First-principles data

formula & space group & system & method & remark & result & observed \\
\hline
Hf$_4$ZrN$_5$ & I4/m & (001) biaxial strain, ε = -0.8% & DFT-PBEsol & - & volume 11.3 Å^3/atom & - \\
TiV3O6 & R3m & - & PBEsol+U & - & density of states N(E) averaged over approximately E$_F$ ± 0.2 eV 0.388 states/eV per atom; DOS spin polarization near E$_F$ 98.39 %; largest atomic spin magnetic moment 1.371 μB & - \\
rock-salt TaC & - & - & PET-OMAD-S (machine-learned potential) & - & incompressibility 307 GPa & bulk modulus 330 GPa (298 K, isothermal) \\
WMoPtSi3 & Amm2 & - & DFT-PBEsol & - & density of states N(E) averaged over approximately E$_F$ ± 0.2 eV 0.693 states/eV per atom & - \\
r-BN & - & - & GFN1-xTB (tight binding) & - & volume 9.2 Å^3/atom & BN (F-43m): volume 5.91 Å³/atom (diffraction) \\
ferroelectric LiNbO3 & R3c & - & PET-OMAD-S (machine-learned potential) & - & G$_H$ 68.21 GPa; E$_{Hill}$ 169.8 GPa; stiffness matrix element C11 201.2 GPa; stiffness matrix element C12 50.21 GPa; stiffness matrix element C13 67.73 GPa; stiffness matrix element C33 226.4 GPa & shear modulus 68 GPa, Young's modulus 170 GPa, C11 203 GPa (single crystal, constant field), C12 53 GPa (trigonal, single crystal, 298 K), C13 75 GPa (trigonal, single crystal, 293 K, ultrasonic), C33 245 GPa (single crystal) \\
B2 HfPt & Pm-3m & - & CHGNet 0.3.0 (machine-learned potential) & - & volume 18.5 Å^3/atom & volume 16.85 Å³/atom (diffraction) \\
RhGe & Pm-3m & +6.75% shear, axes [110] and [001] & SCAN & - & density of states N(E) averaged over approximately E$_F$ ± 0.2 eV 1.050 states/eV per atom; mean carrier speed at the Fermi energy 3.721 10⁵ m/s; strain energy 9.127 meV atom⁻¹; shear stress 2.965 GPa & - \\
Ga3P2As & P3m1 & - & GFN1-xTB (tight binding) & - & volume 23.0 Å^3/atom & - \\
Nb$_3$MoS$_7$Se & P3m1 & (0001)-plane biaxial strain: +1.5%, cell clamped out of plane & PBE+D3(BJ) & doubtful & density of states N(E) averaged over approximately E$_F$ ± 0.4 eV 0.541 states/eV per atom & - \\
cubic LaAlO$_3$ & - & uniaxially strained by -3% along [110] & HSE06@PBE & - & calculated bandgap 4.81 eV & unstrained LaAlO3 (perovskite, R-3c): band gap 5.6 eV \\
BeCdZnSe$_3$ & P3m1 & - & DFT-PBEsol & doubtful & average electronic part of the relative permittivity 7.193; mean long-wavelength refractive index 2.682 & - \\
CoNiB$_2$ & P2$_1$/m & - & DFT-PBEsol & - & a 3.882 Å; b 2.980 Å; unit-cell parameter c 5.612 Å; ρ$_{calc}$ 7.500 g cm⁻³; average nearest-neighbour interatomic distance 1.934 Å; β (conventional cell) 108.3 degrees & - \\
cubic CsSnBr$_3$ & - & (111) biaxial strain, ε = +1.2% & PET-MAD-S 1.6 (machine-learned potential) & - & volume 39.8 Å^3/atom & - \\
ScAlN2 & R-3m & - & r2SCAN+rVV10 & - & directional harmonic mean hole mass ⟨1/m$_h$*⟩⁻¹ 0.488 m_e & - \\
V$_6$AlP & Pm-3 & - & DFT-PBE & - & density of states N(E) averaged over approximately E$_F$ ± 0.2 eV 1.371 states/eV per atom & - \\
TeMoN$_3$F$_3$ & Cm & - & DFT-PBE & - & electron band mass 0.20 m_e & - \\
In3Al2As2Sb3 & R3m & -1% biaxial strain in the (0001) plane & DFT-PBE & - & ε$_{zz}$ (z normal to the (0001) plane) 0.570 % & - \\
Se4 Ta1 Y1 & P-6m2, No. 187 & - & DFT (LDA) & - & density of states N(E) averaged over approximately E$_F$ ± 0.2 eV 1.098 states/eV per atom & - \\
SrHfRu2Ge2 & Pmn21 & -1% uniaxial strain along [010] & DFT-PBEsol & - & density of states N(E) averaged over approximately E$_F$ ± 0.4 eV 0.598 states/eV per atom & - \\
Ta$_3$Mo$_2$CrN$_6$ & C2/m & (001) biaxial strain, ε = -2.25% & PET-OMat-S (machine-learned potential) & - & volume 9.9 Å^3/atom & - \\
Nb3ZrO8 & Cmmm & - & DFT-PBEsol & - & volume 10.3 Å^3/atom & - \\
CuAg & Pm-3m & - & DFT-r2SCAN & without LO-TO splitting & top zone-centre optical mode 190 cm⁻¹ & - \\
AgAu$_3$O$_2$ & R-3m & (0001) biaxial strain, ε = +0.75% & DFT-PBEsol & - & volume 17.3 Å^3/atom & - \\